First-principles data

Experiment gives Ag2WO4 (Fd-3m) a highest zone-centre phonon of 912 cm⁻¹ (powder, micro-Raman).
Q: What does GGA-PBEsol give for cubic Ag₂WO₄ [Fd3̄m] (remark: without LO-TO splitting)?
A: The ω_max(Γ) is 879 cm⁻¹.

Q: What does LDA give for a sheet of Zr2Se3S3 (+1% biaxial strain in its plane)?
A: The mean nearest-neighbor separation is 2.406 Å, the z_max − z_min of the atomic positions is 6.140 Å, the smallest first-neighbour distance of selenium is 2.245 Å and the distance from Se to its farthest first-shell neighbor is 2.796 Å.

Q: What does EAM (force field) give for trigonal W₂Mo [P3̄m1]?
A: The volume is 15.9 Å³/atom.

Task: estimate the GGA-PBE result for rhombohedral Ti₄CN₃ [R3̄m].
Answer: volume 9.7 Å³/atom

Q: What does GGA-PBEsol give for rhombohedral AgAlTe₂ [R3̄m]?
A: The DOS within ~0.2 eV of EF is 0.366 states/eV per atom and the mean magnitude of the group velocity on the Fermi surface is 5.223 10⁵ m/s.

Task: estimate the GGA-PBEsol result for orthorhombic SnSiO₄ [Cmmm].
Answer: minimum optical phonon frequency ω_min at the Γ point (imaginary modes negative) 134.8 cm⁻¹

Task: estimate the GGA-PBEsol result for rhombohedral LiBiO₃ [R3c] (remark: without LO-TO splitting).
Answer: ω_max(Γ) 613 cm⁻¹

Q: What does GGA-PBE give for cubic Al₄AsP₃ [P4̄3m]?
A: The computed band gap is 1.31 eV.

Q: What does WC give for monoclinic Pd₂Ni₂GeSi₃ [Pm] (under biaxial strain of +3% in the (001) plane)?
A: The volume is 14.1 Å³/atom.

Experiment gives ZrN (Fm-3m) a bulk modulus of 248 GPa.
Task: estimate the GGA-PBEsol result for rock-salt ZrN.
Answer: compression modulus 270 GPa

Task: estimate the GGA-PBEsol result for trigonal Mg₃Zn₂CdTe₆ [P31m].
Answer: ΔEf -0.59 eV per atom

Task: estimate the r²SCAN result for rhombohedral AlBSb₂ [R3m] (under 3 GPa pressure).
Answer: volume 22.9 Å³/atom